When triclinic CuSc6I10 in P-1 is calculated with r²SCAN+rVV10, the V/N is 31.8 Å³/atom.
When La2Sc2Si2O in I4/mmm is calculated with r²SCAN, the V/N is 21.6 Å³/atom.
We ran r²SCAN on cubic LiPd2Sn in Fm-3m and found that its V/N is 15.6 Å³/atom. In the lab, it shows a volume of 15.36 Å³/atom (diffraction).
When tetragonal NaZnCrO4 in I-4 is calculated with r²SCAN+U, the V/N is 15.1 Å³/atom.
We ran r²SCAN on orthorhombic Au2Zn3Al in Cmcm and found that its V/N is 17.8 Å³/atom.
We ran r²SCAN on tetragonal Hf2NbGa in P4/mmm and found that its V/N is 19.1 Å³/atom.
When tetragonal CrTiN in P4/nmm is calculated with r²SCAN, the V/N is 10.7 Å³/atom.
We ran r²SCAN on monoclinic Ag8Al2Sn in C2/m and found that its V/N is 17.4 Å³/atom.
When cubic GdZn in Pm-3m is calculated with r²SCAN, the V/N is 23.0 Å³/atom. Measurements on GdZn (Pm-3m) find a volume of 23.68 Å³/atom (diffraction).
When BaNi4Sn12 in Im-3 is calculated with r²SCAN, the V/N is 23.3 Å³/atom.
We ran r²SCAN+rVV10 on monoclinic K5OCl in C2/c and found that its V/N is 38.5 Å³/atom.
We ran r²SCAN+rVV10 on tetragonal MgTe in P4/nmm and found that its V/N is 31.4 Å³/atom. In the lab, MgTe (P63mc) shows a volume of 33.00 Å³/atom (diffraction).
When triclinic Li2TlMnCl6 in P-1 is calculated with r²SCAN+U+rVV10, the V/N is 24.8 Å³/atom.
We ran r²SCAN+U on rhombohedral Fr3Mn2O8 in R-3m and found that its V/N is 20.8 Å³/atom.
We ran r²SCAN on monoclinic Li2DyYS4 in P2/m and found that its V/N is 20.4 Å³/atom.
When Rh10BP4 in R-3m is calculated with r²SCAN, the V/N is 13.5 Å³/atom.